Simulation summary

Compound & Space group & Case & Method & Remark & Result & experimental value \\
\hline
Ag1 Cs5 Se3 & P$\bar{6}$2m & - & PET-OMat-S (machine-learned potential) & - & stiffness matrix element C44 0.59 GPa; Poisson's ratio (Hill) 0.414; v$_{L}$ (polycrystal) 1.871 km/s; polycrystalline transverse sound velocity 0.718 km/s; Debye temperature from elastic constants 66.66 K & - \\
Co2 O4 Pd1 Pt1 & P2/m & (010)-plane biaxial strain: +0.75% & DFT (PBE) & doubtful & density of electronic states g(E) within roughly 0.2 eV on either side of the Fermi level 0.206 states/eV per atom & - \\
K8 Se1 Te3 & Pm$\bar{3}$m & - & PBE+D3(BJ) & without LO-TO splitting & maximum zone-center phonon frequency (no LO-TO splitting) 149 cm⁻¹ & - \\
rutile GeO$_{2}$ & - & (001)-plane biaxial strain: +0.8% & DFT-LDA & - & E(ε) − E(0) 1.298 meV per atom; average in-plane stress (tensile positive) 3.100 GPa & - \\
monoclinic NbTe$_{2}$ & C2/m & (001) in-plane biaxial strain of +1.6%, no out-of-plane cell relaxation & r²SCAN+D3(BJ) & - & density of electronic states g(E) within roughly 0.2 eV on either side of the Fermi level 0.405 states/eV per atom; E(ε) − E(0) 3.841 meV per atom; average in-plane stress (tensile positive) 1.526 GPa & - \\
Tc2Al & I4/mmm & - & DFT (PBEsol) & - & a-axis lattice constant 2.952 Å; c lattice constant 9.469 Å; D$_{calc}$ 8.970 g/cm^3; average nearest-neighbour interatomic distance 2.599 Å; shortest Tc–neighbor distance in the first coordination shell 2.582 Å; longest center-to-vertex distance in the Tc coordination polyhedron 3.214 Å & a = 2.98, c = 9.5 Å (MoSi2 type), density = 8.895 g/cm³ (X-ray) \\
S1 Se1 W1 & P$\bar{3}$m1 & (0001)-plane biaxial strain: -1% & HSE06@PBE & - & calculated band-gap energy 0.72 eV & S1 Se1 W1 (P3m1): optical gap = 1.9 eV (film, 1 layer, 0 K, photoluminescence) \\
Hg1 Se1 Te2 Zn2 & P3m1 & - & DFT (PBEsol) & - & ΔH$_{f}$ -0.32 eV per atom & - \\
K3 O8 Ta1 & I$\bar{4}$2m & (001)-plane biaxial strain: -0.8% & DFT (PBEsol) & - & average volume per atom 14.8 Å^3/atom & - \\
Ta2CrAg2 & Fmmm & at 7.5 GPa & DFT (PBE) & - & magnetic moment per atom 0.72 μ_B/atom & - \\
Na2 Nb1 O6 Ta1 & P4/mmm & +3.6% [110] uniaxial strain & HSE06@PBE & - & calculated band-gap energy 3.52 eV & - \\
S1 Zn1 & P3m1 & - & Stillinger-Weber (force field) & - & average volume per atom 19.7 Å^3/atom & S1 Zn1 (4-layer polytype, P63mc): volume = 19.81 Å³/atom (diffraction) \\
ZrNbSi2 & P21/m & - & DFT (PBE) & - & density of electronic states g(E) within roughly 0.2 eV on either side of the Fermi level 0.465 states/eV per atom & - \\
Co2 Ni1 Pd2 & R3m & - & DFT (PBEsol) & - & density of electronic states g(E) within roughly 0.2 eV on either side of the Fermi level 1.184 states/eV per atom; spin polarisation in the vicinity of the Fermi level -60.50 %; maximum local spin moment 1.784 μB & - \\
MoPt2-type VPt2 & Immm & - & vdW-DF & - & calculated band-gap energy 0.00 eV & - \\
fluorite-type SrCl$_{2}$ & - & - & GW (G0W0@PBE) & - & calculated minimum vertical band gap 7.896 eV & band gap = 7.5 eV (Cl K and L2) \\